DFT results

| Formula | Symmetry | System | Method | Remark | Result | lab value |
|---|---|---|---|---|---|---|
| trigonal copper aluminum sulfide | #156 | - | HSE06 | - | formation enthalpy -0.87 eV/atom | - |
| tetragonal LaTeCl | #129 | - | PET-OMAD-S (machine-learned potential) | - | V/N 28.1 Å³ per atom | - |
| tetragonal Mo3Rh2Cu3 | #115 | - | rev-vdW-DF2 | - | DOS within ~0.2 eV of E_F 0.766 states/eV per atom | - |
| monoclinic NaGaAs | #12 | biaxially strained by -2% in the (001) plane | HSE06 | - | a-axis length 9.569 Å; cell length b 3.930 Å; cell parameter along the c axis 7.412 Å; theoretical density 4.050 g/cm^3; avg. NN distance r_NN 2.630 Å; smallest first-neighbour distance of arsenic 2.506 Å | - |
| trigonal Hf4TiS6Se4 | #156 | +1% axial strain along [1-100] at fixed cross-section | r2SCAN+D3(BJ) | - | avg. NN distance r_NN 2.551 Å; smallest first-neighbour distance of selenium 2.589 Å; largest Se–ligand distance in the first coordination shell 2.667 Å | - |
| tetragonal K2Ba2BiSb | #115 | (100) plane strained biaxially by -2.25%, remaining dimensions unchanged | PBEsol | - | frequency of the lowest Γ-point optical mode (negative values denote imaginary frequencies) 28.62 1/cm | - |
| MoSiC2 | P3m1 | - | MS1 | - | V/N 11.5 Å³ per atom | - |
| rhombohedral trititanium tetranitride | #166 | - | r2SCAN0 | - | theoretical lowest direct bandgap 1.479 eV | - |
| cubic SrHfIrAl | #216 | - | PBEsol | - | theoretical E_gap 0.65 eV | - |
| orthorhombic aluminium arsenate | #65 | - | PBEsol | - | frequency of the lowest Γ-point optical mode (negative values denote imaginary frequencies) 160.4 1/cm; directionally averaged lattice thermal conductivity κ_L at 300 K 46.20 W/mK; isotopically pure lattice thermal conductivity κ_pure at 300 K, averaged over x, y and z 46.28 W/mK | - |
| tetragonal TaPO5 | #129 | pressure: 5 GPa | PBEsol | - | V/N 11.5 Å³ per atom | TaPO5 (P21/c) at ambient pressure: volume 14.08 Å³/atom (diffraction) |
| KAg2YCl6 | R-3 | - | SevenNet-l3i5 (machine-learned potential) | - | formation enthalpy -1.55 eV/atom | - |
| AlBNP | P3m1 | - | PBEsol | without LO-TO splitting | maximum zone-center phonon frequency (no LO-TO splitting) 853 1/cm | - |
| monoclinic Ir4Tl4AlB | #12 | - | PBEsol | without LO-TO splitting | maximum zone-center phonon frequency (no LO-TO splitting) 661 1/cm | - |
| rhombohedral YNi2Zn | #166 | - | r2SCAN | - | DOS within ~0.2 eV of E_F 0.566 states/eV per atom; average v_F 4.157 10⁵ m/s; ħω_p (directional average) 4.796 eV; intraband plasma frequency ω_p (E ∥ ab) 5.395 eV; Drude ħω_p (c-axis component) 3.287 eV; ⟨ρλ⟩ (orientational average) 11.21 10⁻¹⁶ Ω m² | - |
| orthorhombic RuPd5GeSi2 | #38 | - | SOGGA11 | - | formation enthalpy -0.52 eV/atom | - |